Calculations on a Pt atom occupying a Ni lattice site (next to 1 Co and 11 Ni) in CoNi₈ (I4/mmm, #139) (1 of 24 replaced) with DFT-r2SCAN yield a density of states N(E) averaged over approximately EF ± 0.4 eV of 1.072 states/eV per atom, a spin polarisation near the Fermi level of -73.72 %, a M_tot per cell of 23.6 Bohr magnetons and a highest spin moment of any atom of 2.091 Bohr magnetons.
With DFT-HSE06, we obtain for the (0001) surface plane of Cd₂EuSb₂ (P-3m1, #164) (14.9 Å thin film) a VBM depth below vacuum of 4.1 eV.
Calculations on a Na atom occupying a Zr lattice site in As₂MnSc₃Zr₃ (P31m, #157) (1 of 9 replaced) with DFT-r2SCAN yield an a-axis length of 7.398 Å, a length of lattice vector c of 3.796 Å, a mean distance between the dopant and its 12 nearest neighbours of 3.087 Å and a ΔV/V (per-atom volumes) of 0.774 %.
Calculations on the (101) surface plane of scheelite-type CaMoO₄ (I4₁/a, #88) (14.2 Å thin film) with DFT-HSE06 yield a calculated Eg (direct) of 5.227 eV. As measured, bulk CaMoO4 (tetragonal scheelite, I41/a) has a band gap of 3.79 eV (powder, UV-vis diffuse reflectance).